At the GGA-PBEsol level, Ag₄Bi₃Mg₄Sb (I4mm, No. 107) shows an a of 6.338 Å, a unit-cell edge length c of 13.59 Å, a crystal density of 7.770 g/cm^3 and a mean distance to the closest neighbouring atom of 2.922 Å.
At the GGA-PBEsol level, AlGd₂Rh₃ (R3̄m, No. 166) (external pressure of 7.5 GPa) shows an a of 5.485 Å, a unit-cell edge length c of 11.52 Å, a crystal density of 10.79 g/cm^3, a mean distance to the closest neighbouring atom of 2.606 Å, a shortest Rh nearest-neighbour distance of 2.488 Å and a distance from rhodium to the furthest atom in its first coordination sphere of 3.116 Å.
According to GGA-PBEsol, Ba₂CuO₆U (I4/mmm, No. 139) has an a of 5.726 Å, a unit-cell edge length c of 8.869 Å, a crystal density of 7.678 g/cm^3 and a mean distance to the closest neighbouring atom of 2.161 Å. As measured, it has a = 5.785, c = 8.842 Å.
According to r²SCAN, Pb3ZrTiSnO9 (Cm) (-0.5% biaxial strain in the (010) plane) has an a of 10.10 Å, a b of 5.748 Å, a unit-cell edge length c of 7.050 Å, a crystal density of 8.309 g/cm^3, a mean distance to the closest neighbouring atom of 2.070 Å and a shortest Sn nearest-neighbour distance of 2.007 Å.
According to r²SCAN, O₆Pb₂RuTa (P4/mmm, No. 123) (external pressure of 5 GPa) has an a of 3.990 Å, a unit-cell edge length c of 7.952 Å, a crystal density of 10.39 g/cm^3, a mean distance to the closest neighbouring atom of 2.113 Å, a shortest Ru nearest-neighbour distance of 1.995 Å and a distance from ruthenium to the furthest atom in its first coordination sphere of 2.025 Å.
At the r²SCAN level, HgPd₂Sc₃ (P4/mmm, No. 123) (remark: doubtful: the k-mesh, or the interpolation on it, may be too coarse) shows an a of 3.284 Å and a unit-cell edge length c of 10.60 Å.
At the r²SCAN level, AgRuW₂ (Pmm2, No. 25) (external pressure of 4 GPa) shows an a of 2.783 Å, a b of 4.471 Å, a unit-cell edge length c of 4.868 Å, a crystal density of 15.80 g/cm^3, a mean distance to the closest neighbouring atom of 2.750 Å and a mean distance d_avg of the 12 nearest atoms from the Ru site of 2.776 Å.
At the r²SCAN level, B₂Ba₂CoO₆ (R3̄m, No. 166) (+3.6% biaxial strain parallel to (0001)) shows an a of 5.559 Å, a unit-cell edge length c of 15.97 Å, a crystal density of 5.261 g/cm^3, a mean distance to the closest neighbouring atom of 1.731 Å, a shortest B nearest-neighbour distance of 1.399 Å and a distance from boron to the furthest atom in its first coordination sphere of 1.399 Å.
According to r²SCAN+rVV10, HfSnZnN (Cmcm) has an a of 3.244 Å, a b of 21.35 Å, a unit-cell edge length c of 4.215 Å, a crystal density of 8.569 g/cm^3 and a mean distance to the closest neighbouring atom of 2.205 Å.
At the r²SCAN level, AlAu₂CuTe₄ (Aem2, No. 39) (external pressure of 0.5 GPa) shows an a of 8.629 Å, a b of 8.600 Å, a unit-cell edge length c of 12.23 Å, a crystal density of 7.281 g/cm^3, a mean distance to the closest neighbouring atom of 2.606 Å and a shortest Cu nearest-neighbour distance of 2.546 Å.
At the HSE06+D3 level, ClScSe (Pmmn, No. 59) shows an a of 3.749 Å, a b of 5.354 Å, a unit-cell edge length c of 7.581 Å, a crystal density of 3.478 g/cm^3 and a mean distance to the closest neighbouring atom of 2.565 Å.
According to r²SCAN, Al₂AsGaP₂ (I4mm, No. 107) has an a of 3.631 Å, a unit-cell edge length c of 15.48 Å, a crystal density of 4.241 g/cm^3 and a mean distance to the closest neighbouring atom of 2.534 Å.
At the r²SCAN level, α-MoB2 (P6/mmm) (+3% biaxial strain in the (11-20) plane) shows an a of 3.074 Å, a unit-cell edge length c of 3.424 Å, a crystal density of 7.133 g/cm^3, a mean distance to the closest neighbouring atom of 1.972 Å, a shortest Mo nearest-neighbour distance of 2.435 Å and a distance from molybdenum to the furthest atom in its first coordination sphere of 2.484 Å. In experiments on unstrained MoB2 (AlB2 type, P6/mmm), a = 3.05, c = 3.113 Å (high-temperature form) and the density is 7.78 g/cm³ (X-ray density).
At the r²SCAN level, Ag5Cu3 (P4/mmm) shows an a of 2.872 Å, a unit-cell edge length c of 14.68 Å, a crystal density of 10.01 g/cm^3 and a mean distance to the closest neighbouring atom of 2.674 Å.
According to HSE06+D3, S (P2₁/c, No. 14) (uniaxially strained by -1.2% along [001]) has an a of 10.79 Å, a b of 7.479 Å, a unit-cell edge length c of 16.07 Å, a crystal density of 1.912 g/cm^3, a mean distance to the closest neighbouring atom of 2.034 Å and a shortest S nearest-neighbour distance of 2.031 Å. Experiment gives unstrained S (S8 molecular solid, Fddd) a density of 2.07 g/cm³ (298 K).
At the GGA-PBEsol level, Co₇Rh (Fm3̄m, No. 225) shows an a of 7.051 Å, a crystal density of 9.767 g/cm^3 and a mean distance to the closest neighbouring atom of 2.493 Å.